Simulation summary

compound  space group  functional  remark  mean atomic volume [Å^3/atom]  measured
AgAuCu4Ga2Te8  Imm2  r2SCAN  -  27  -
Y2PdAs2  P63mc  SevenNet-0 (machine-learned potential)  -  22  -
monoclinic Zn$_{2}$HgMgS$_{4}$  Cm  SevenNet-l3i5 (machine-learned potential)  -  23  -
orthorhombic In$_{6}$Mg$_{5}$Sr  Cmmm  r2SCAN  -  24  -
tetragonal NiCo$_{2}$Mn  P4/mmm  r2SCAN  doubtful: it relaxed to a cell whose proportions differ from the given one's by over 8%  12  -
orthorhombic NaSi$_{3}$Ge$_{3}$  Cmc2$_{1}$  HSE03  -  20  -
rhombohedral TiYO$_{3}$  R3c  HSEsol  -  12  TiYO3 (Pnma): volume 11.47 Å³/atom (127 K, diffraction)
Cs2Rb4Au6Sb3As  Pm  AM05  -  33  -
hexagonal Cu$_{3}$Cd$_{2}$Si  P6$_{3}$/mmc  PBEsol  -  14  -
orthorhombic Bi$_{4}$In$_{8}$Se$_{3}$S  C222  HSE06  -  27  -
rhombohedral Cu$_{2}$NiPd  R$\bar{3}$m  SevenNet-l3i5 (machine-learned potential)  -  13  -
MgLaNS  Pmc21  r2SCAN  -  20  -
cubic TmMg  Pm$\bar{3}$m  r2SCAN  -  28  volume 26.35 Å³/atom (diffraction)
orthorhombic PbSnPd$_{4}$  Pmn2$_{1}$  PBEsol  -  17  -
cubic Cu$_{3}$CaSi$_{4}$O$_{12}$  Im$\bar{3}$  GAM  -  9  -
rhombohedral AlGa$_{3}$N$_{4}$  R3m  r2SCAN  -  11  -
monoclinic NiCoW$_{2}$  C2/m  PBEsol  -  13  -
tetragonal Co$_{3}$Ti  I4/mmm  PBEsol  -  11  Co3Ti (Pm-3m): volume 11.38 Å³/atom (diffraction)
rhombohedral MnNaCl$_{3}$  R$\bar{3}$  PBEsol  -  23  volume 23.36 Å³/atom (diffraction)
LaCu2InGe  P4/nmm  r2SCAN  -  20  -
cubic AlCuPtMn  F$\bar{4}$3m  r2SCAN  -  14  -
FrAlGe  P4/nmm  PET-MAD-S 1.6 (machine-learned potential)  doubtful: it relaxed to a cell whose proportions differ from the given one's by over 8%  36  -
monoclinic Sn$_{2}$SrRb$_{2}$Se$_{4}$  C2/m  r2SCAN  -  33  -
tetragonal RhYPO  P4/nmm  PBEsol  -  15  -
orthorhombic GaAuTe$_{2}$  Ibam  r²SCAN+D3(BJ)  -  29  -
NaTaN2  R-3m  r2SCAN  -  12  -
CaF2  Fm-3m  SevenNet-0+D3(BJ) (machine-learned potential)  -  14  volume 13.50 Å³/atom (100 K, diffraction)
monoclinic SiGe$_{3}$C$_{4}$  Cm  r2SCAN  -  12  -
monoclinic Sn$_{4}$AuPdAg  P2/m  PET-MAD-S 1.6 (machine-learned potential)  -  23  -
trigonal PbLiRbCl$_{6}$  P312  PBEsol  -  30  -
monoclinic IrPTe  P2$_{1}$/c  r2SCAN  -  19  -
MgZnAg4Si2S8  Amm2  r2SCAN  -  21  -